Crystal & Symmetry & System & Functional & Result & expt. \\
\hline
Rb2Ca2SbBi & P4mm & - & HISS+SOC & lowest Γ-point phonon frequency excluding acoustic modes (imaginary reported as negative) 41.42 cm⁻¹ & - \\
zinc-blende AlP & No. 216 & +4.5% [110]/[001] shear strain & DFT-r2SCAN & calculated minimum direct energy gap 3.556 eV & unstrained AlP (F-43m): smallest direct gap = 3.62 eV (experimental value from Madelung's handbook) \\
Al$_2$AsIn$_2$N$_3$ & No. 6 & -1% biaxial strain parallel to (001) & SOGGA & cell volume per atom 15.0 Å³ per atom & - \\
B11 AuTi & No. 129 & under uniaxial strain of +1.6% in the [001] direction & PET-OMat-S (machine-learned potential) & cell volume per atom 17.2 Å³ per atom & unstrained AuTi (Pm-3m): volume = 17.23 Å³/atom (diffraction) \\